First-principles data

As measured, Ni3Sn (P63/mmc) has a band gap of 0 eV (a metal, no gap). With LAK, we obtain for L12 Ni3Sn in Pm-3m a computed band gap of 0.00 eV.
With r2SCAN, we obtain for BaCu2As2 in P4/nmm a computed band gap of 0.00 eV.
Calculations on Ca2MgPAs in Cmc21, No. 36 (+1.6% biaxial strain in the (010) plane) with HSE06 yield a computed band gap of 1.96 eV.
Experimentally, unstrained MoTe2 (2H, P63/mmc) has a band gap of 1.0 eV. Calculations on 2H-MoTe2 in P63/mmc, No. 194 (+3.6% shear strain between [11-20] and [0001]) with HSE06 yield a computed band gap of 1.19 eV.
With PBEsol, we obtain for La2CoSn in R3m, No. 160 (+1.6% biaxial strain in the (11-20) plane, other dimensions held) a computed band gap of 0.00 eV.
With r2SCAN, we obtain for Sr2Ca2Bi2S in I4/mmm (-1.5% uniaxial strain along [001]) a computed band gap of 1.02 eV.
Calculations on Ga3B2As4Sb in R3m with HSE06 yield a computed band gap of 0.00 eV.
Calculations on HfZrPtS6 in Cm, No. 8 with LAK yield a computed band gap of 1.54 eV.
With HSE06, we obtain for CdSnSiO5 in C2/c, No. 15 (-1.6% uniaxial strain along [001]) a computed band gap of 4.25 eV.
Calculations on PtNO2F6 in Cmmm, No. 65 (at 4.5 GPa) with LDA yield a computed band gap of 0.00 eV.
Calculations on WMo2S2Se4 in Cm, No. 8 (+2.4% uniaxial strain along [010]) with HSE06+D3(BJ) yield a computed band gap of 1.33 eV.
With r2SCAN, we obtain for Sn3InO in Pm-3m, No. 221 a computed band gap of 0.00 eV.
Calculations on CdTiSeO6 in P312, No. 149 (on the lattice of CdTiTeO6) with LDA yield a computed band gap of 1.04 eV.
With HISS, we obtain for IrRh in P4/mmm, No. 123 a computed band gap of 0.00 eV.
With HSE06, we obtain for Al4N2PSb in Pm, No. 6 (+1.5% uniaxial strain along [001]) a computed band gap of 0.00 eV.
Calculations on Sc3GaAl2N6 in P-3m1, No. 164 (on the lattice of Sc3InAl2N6) with HSE06 yield a computed band gap of 2.21 eV.
Calculations on AgLi2PS4 in I-42m, No. 121 (+2.25% shear strain between [100] and [001]) with HSE06 yield a computed band gap of 3.29 eV.
Calculations on RbNaZnS2 in C2/c with DD-r2SCANH+SOC yield a computed band gap of 4.54 eV.
With evGW0@r2SCAN, we obtain for K2PdO3 in C2/m, No. 12 a computed band gap of 2.33 eV.
Calculations on Rb2LiAlF6 in P-3m1, No. 164 with r2SCAN yield a computed band gap of 8.14 eV.
With r2SCAN+SOC, we obtain for In3GaAs3Sb in Pm, No. 6 (remark: doubtful: so small a gap may close between the k-points) a computed band gap of 0.02 eV.
With DD-r2SCANH, we obtain for CdZn3S3Te in P3m1, No. 156 a computed band gap of 1.57 eV.
With r2SCANh, we obtain for GaInS2 in R3m, No. 160 a computed band gap of 1.30 eV.
With LDA, we obtain for ZrTiTe4 in C2/m, No. 12 a computed band gap of 0.00 eV.
Calculations on CsAg2I3 in Immm, No. 71 with M06-SX yield a computed band gap of 2.95 eV.
Calculations on GeF4 in I-43m, No. 217 (at 3 GPa) with r2SCAN+rVV10 yield a computed band gap of 5.74 eV.
Calculations on NiBi2 in C2/m, No. 12 (+0.8% uniaxial strain along [001]) with HISS yield a computed band gap of 0.00 eV.
With evGW@r2SCAN, we obtain for CdZnTe2 in Pmm2, No. 25 (-2% biaxial strain in the (001) plane) a computed band gap of 2.01 eV.
Calculations on CaMgS2 in Cmcm with r2SCAN yield a computed band gap of 3.37 eV.
Calculations on CaPtH2 in R-3m with HSE06 yield a computed band gap of 1.36 eV.
Calculations on Cd2GeSiAs4 in I-42m, No. 121 with HISS (remark: doubtful) yield a computed band gap of 0.21 eV.
Calculations on CsScSe2 in R3m, No. 160 with DSH yield a computed band gap of 2.94 eV.